Calculations on the (1 0 0) face of gold (Au) (space group I4/mmm, no. 139) (film 15.2 angstroms in thickness) with RPBE yield a work function φ of 4.73 eV. In experiments on Au (Fm-3m), the work function is 5.22 eV ((100) face).